crystal, symmetry, system, method, remark, computed Eg^dir [eV], experiment
Sc2AlN3, P-3m1, uniaxial [0001] strain of -0.8%, GW (G0W0@PBE), doubtful: the result may have an error that comes from the set-up or the analysis, 2.955, -
ordered Sn0.25Ge0.25Si0.5O2, C2, -2.4% (100) biaxial strain, HSE06@PBE, -, 5.122, -
HfO2, P42/nmc, -2% biaxial strain in the (110) plane, GW (G0W0@PBE), -, 6.226, "unstrained HfO2 (monoclinic, P21/c): smallest direct gap 5.61 eV (powder, 300 K, diffuse reflectance)"
Ca3SbN, Pm-3m, uniaxial [110] strain of -2%, revPBE, -, 0.303, -
chalcopyrite AgAlTe2, -, +1.6% (001) biaxial strain, PBE+SOC, -, 0.793, "unstrained AgAlTe2 (chalcopyrite, I-42d): band gap 2.27 eV (300 K)"
KAlMo2O8, P-3m1, "+2.4% biaxial strain in the (0001) plane, other dimensions held", HSE06@PBE, -, 5.633, -
ordered Hf0.5Ti0.5O2, Pmn21, +1.5% (001) biaxial strain, DFT-PBEsol, -, 3.461, -
GeSb2Se2Te2, -, "2D slab, uniaxially strained by +1.5% along a shortest lattice vector", DFT-PBEsol, -, 0.722, -
NaLaTi2O6, P4/mmm, -, WC, -, 2.148, -
ZrS2, P42/nmc, -, B3LYP, -, 2.098, -
Cd2HgZn3Te6, P3m1, -, HSE06@PBE, -, 1.170, -
Cd3ZnS4, P-43m, at 4.5 GPa, DFT-r2SCAN, -, 1.883, -
sphalerite ZnTe, -, -, HSE06@PBE, -, 1.910, band gap 2.3 eV (zincblende)
GaAl2BN4, P3m1, -, PBE0@PBE, -, 5.504, -
BaTiO3, C2221, uniaxial [001] strain of +1%, PBEsol0, -, 4.401, "unstrained BaTiO3 (P4mm): smallest direct gap 3.05 eV (298 K, optical absorption)"
ordered Ba2Zr0.5Ti0.5SnO6, I4/mmm, -1% (100) biaxial strain, r2SCANh, -, 3.737, -